[HSE] Ge3Si (space group R3m): theoretical smallest direct gap = 1.118 eV
[rVV10] InSbGeTe4 (space group R3m), (0001) biaxial strain, ε = +1% (remark: doubtful: the gap is so narrow that the bands may be crossed or inverted): theoretical smallest direct gap = 0.488 eV
[GW (G₀W₀@r2SCAN)] NaAlAsH (space group P6_3mc), uniaxially strained by +2% along [11-20], zero transverse strain: theoretical smallest direct gap = 3.686 eV
[HSE06+D3(BJ)] 3R-tungsten disulfide (space group R3m), (0001) biaxial strain, ε = +1.2%: theoretical smallest direct gap = 2.166 eV; vs lab value: unstrained WS2 (3R, R3m): smallest direct gap = 2.06 eV (77 K, A exciton transition energy, exciton binding not added)
[GGA-PBEsol] ScInY2N4 (space group C2/m): theoretical smallest direct gap = 1.378 eV
[r2SCAN50+SOC] CsCdTlCl6 (space group P312): theoretical smallest direct gap = 6.524 eV
[HSE] GeS2 (space group I-42d), -2.4% uniaxial strain along [110]: theoretical smallest direct gap = 3.972 eV, strain-induced change in total energy = 0.971 meV/atom, tension-positive uniaxial stress = -0.514 GPa
[r²SCAN] RbSc2Br7 (space group Cmmm): theoretical smallest direct gap = 2.177 eV
[HSEsol+SOC] Mg2Cd2HgTe5 (space group R3m), (0001) biaxial strain, ε = -2.4%: theoretical smallest direct gap = 1.051 eV, strain-induced change in total energy = 9.268 meV/atom, average in-plane stress (tensile positive) = -1.874 GPa
[GGA-PBEsol] ZnSiO3 (zinc metasilicate) (space group C2/m): theoretical smallest direct gap = 2.869 eV
[B1WC] AgAlS2 (silver aluminum sulfide) (space group P3m1), (10-10) biaxial strain, ε = -0.5%: theoretical smallest direct gap = 2.950 eV; vs lab value: unstrained AgAlS2 (I-42d): band gap = 3.19 eV (single crystal, 300 K, thermoreflectance)
[MGGAC] Zn3STe2 (space group P3m1): theoretical smallest direct gap = 1.432 eV
[HSE] Al5P4As (space group I-4m2): theoretical smallest direct gap = 2.359 eV
[HSE] Rb2Na2MgZn3As4 (space group Fmm2), under 4.5 GPa: theoretical smallest direct gap = 1.307 eV
[HSE] 15R-zinc sulfide: theoretical smallest direct gap = 3.437 eV; vs lab value: ZnS (zincblende, F-43m): band gap = 3.7 eV (300 K)
[RS-DDH] Mg4PbSiO8 (space group P3m1): theoretical smallest direct gap = 4.771 eV
[r2SCANh] SrAgAsO4 (space group Cmcm), fixed CaAgAsO4 cell: theoretical smallest direct gap = 3.759 eV
[DSH] GaAl2N3 (space group Cmc2_1), fixed InAl2N3 cell: theoretical smallest direct gap = 4.383 eV; vs lab value: GaAl2N3 (alloy, P63mc): band gap = 4.87 eV (film, optical transmittance and reflectance)
[r2SCANh] Ba2TlTaO6 (space group Fm-3m), under uniaxial strain of +0.8% in the [001] direction: theoretical smallest direct gap = 3.987 eV, strain-induced change in total energy = 0.463 meV/atom, tension-positive uniaxial stress = 1.381 GPa
[DSH] Lu3ScS8 (space group P1), fixed YLu3S8 cell: theoretical smallest direct gap = 3.384 eV
[HISS] ScGaN2 (space group Pmm2), fixed ScInN2 cell: theoretical smallest direct gap = 2.446 eV
[GGA-PBEsol] 2H-YCuO2, (10-10) biaxial strain, ε = -1.6%: theoretical smallest direct gap = 2.700 eV
[HSE] Bi2Ge2O7 (space group C2/m), fixed Bi2Si2O7 cell: theoretical smallest direct gap = 3.126 eV
[GGA-PBEsol] SrSc2O4 (strontium scandate) (space group Ama2): theoretical smallest direct gap = 3.697 eV
[PBEsol+D3(BJ)] As2Se3 (arsenic triselenide) (space group Pnma), fixed As2S3 cell: theoretical smallest direct gap = 0.734 eV; vs lab value: unstrained As2Se3 (phase not stated): smallest direct gap = 2.0 eV (single crystal, 300 K, optical absorption)
[TM] ScHfTaO6 (space group P4_2nm): theoretical smallest direct gap = 3.605 eV
[HSE] Zn4S2SeTe (space group I-42m): theoretical smallest direct gap = 2.357 eV
[GGA-PBEsol] LiAg2SbS4 (space group I-4), -1% uniaxial strain along [110]: theoretical smallest direct gap = 0.621 eV
[HSE] Sr2GaNbO6 (space group Fm-3m): theoretical smallest direct gap = 4.862 eV; vs lab value: Sr2GaNbO6 (I4/m): band gap = 3.8 eV (powder, diffuse reflectance)
[HSE] MgGeN2 (magnesium germanium nitride) (space group P3m1), under uniaxial strain of -2% in the [0001] direction: theoretical smallest direct gap = 1.484 eV; vs lab value: MgGeN2 (Pna21): band gap = 4.28 eV (film, optical transmittance)
[HSE] TlSbBr6 (space group C2/m): theoretical smallest direct gap = 1.752 eV
[HSE] Na2ScAsS4 (space group P2/m), fixed Na2ScSbS4 cell: theoretical smallest direct gap = 2.305 eV